Computed values

crystal	space group	case	functional	average volume per atom [Å^3/atom]	expt.
Cs2PdBr5	I4/mmm, tetragonal	-	HSEsol	36.8	-
Ba2YBiO6	C2/m, monoclinic	-	r2SCANh	15.7	Ba2YBiO6 (Fm-3m): volume 15.73 Å³/atom (diffraction)
CsLuO2	P6_3/mmc, hexagonal	-	r²SCAN	17.6	-
YZnPSe	P6_3mc, hexagonal	-	r2SCAN+rVV10	22.5	-
KWF7	R3, rhombohedral	-	r2SCAN+U	16.6	-
Ba2FeSnO6	I4/mmm, tetragonal	-	r²SCAN	13.4	-
U8C7As4	P2/m	-	r²SCAN	18.1	-
Mg2CrReO6	R3, rhombohedral	-	r2SCAN+rVV10	10.1	-
La2MnH7	R-3m	-	r²SCAN	14.5	-
CeCrB4	Pbam, orthorhombic	-	r²SCAN	10.3	-
Mg2Co3Ni	Cmcm	-	r²SCAN	13.1	-
CsZr2Se6	Immm, orthorhombic	-	GGA-PBEsol	26.0	-
NaMnF4	P2_1/c, monoclinic	-	r2SCAN+rVV10	12.0	volume 12.81 Å³/atom (diffraction)
GdNbN2S	Cmcm, orthorhombic	-	GGA-PBE	15.5	-
TiMnCu2Sn2	P3m1	-	r²SCAN	17.3	-
hexagonal Gd2O2S	-	-	r2SCAN+rVV10	17.0	volume 17.15 Å³/atom (293 K, diffraction)
OsSeI	P-3m1, trigonal	no spin	optB86b-vdW	24.8	-
Si4HBr	P2/m	-	optB86b-vdW	21.9	-
Y3Cu2Zn2P5	R3m	-	r²SCAN	18.6	-
(C4H8O2)(I2)	C2/m, monoclinic	-	r2SCAN+D4	12.7	-
CsAc2CuS4	Cmcm, orthorhombic	-	r2SCAN+rVV10	29.0	-
ScMo2Sn6	C222, orthorhombic	-	r²SCAN	20.6	-
Ba2MnIrO6	P-3m1	-	r2SCAN+U	14.3	-
KGaO2	I-42d	-	r²SCAN	15.1	KGaO2 (Pbca): volume 15.07 Å³/atom (diffraction)